Simulation summary

| Formula | Space group | observed | Theory | V/N [Å³/atom] |
|---|---|---|---|---|
| Y4PdAg2Ga | R-3m | - | PET-OMAD-S (machine-learned potential) | 22.1 |
| AlN | Fm-3m | AlN (P63mc): volume = 10.43 Å³/atom (diffraction) | DFT-HSE06 | 8.2 |
| 16H polytype of CdI2 | P6_3mc | volume = 35.47 Å³/atom (diffraction) | HSE06+D3 | 37.2 |
| NaCdAs | F-43m | NaCdAs (Pnma): volume = 22.71 Å³/atom (diffraction) | DFT-PBEsol | 23.0 |
| palmierite-type Sr3V2O8 | - | volume = 14.10 Å³/atom (diffraction) | DFT-PBEsol | 13.8 |
| PdCuZnAl | P4mm | - | DFT-r2SCAN | 13.4 |
| ZrTaCo2Ni2 | Imm2 | - | EAM (force field) | 13.2 |
| Fr4NaLi3Te4 | I-42m | - | PET-MAD-S 1.6 (machine-learned potential) | 37.7 |
| Mg4SnGe3N8 | P1 | - | DFT-HSE06 | 12.2 |
| NaSr3Sb2H | Immm | - | SevenNet-0 (machine-learned potential) | 29.9 |
| perovskite SrFeO3 | - | - | PET-OMat-S (machine-learned potential) | 11.9 |
| PtGe2 | Fm-3m | PtGe2 (Pnnm): volume = 17.39 Å³/atom (diffraction) | MACE-MPA-0 (machine-learned potential) | 18.6 |
| Pt3Cu | P4/mmm | - | DFT-PBEsol | 14.2 |
| ZrNbMn4 | P-3m1 | - | PET-OMat-S (machine-learned potential) | 13.8 |
| Li3TaO4 | I-43m | Li3TaO4 (C2/c): volume = 9.43 Å³/atom (293 K, diffraction) | DFT-HSE06 | 9.3 |
| Ba6Au3Sb2As | Immm | - | DFT-PBEsol | 32.1 |
| CaSnO3 | R-3 | volume = 13.29 Å³/atom (diffraction) | DFT-HSE06 | 13.3 |
| Ta8Pt | Fmmm | - | EAM (force field) | 17.9 |
| Ti5Al | Cmmm | - | DFT-r2SCAN | 16.8 |
| LiPdH | P4/mmm | - | DFT-r2SCAN | 10.1 |
| In3AlGaP5 | C222_1 | - | SevenNet-0 (machine-learned potential) | 24.0 |
| Nb5CoRu5Pt | Imm2 | - | DFT-r2SCAN | 15.3 |
| Ag2Zn8Ga | C2/m | - | DFT-r2SCAN | 15.2 |
| Mo6Ni7 | R-3m | - | r2SCAN+rVV10 | 12.5 |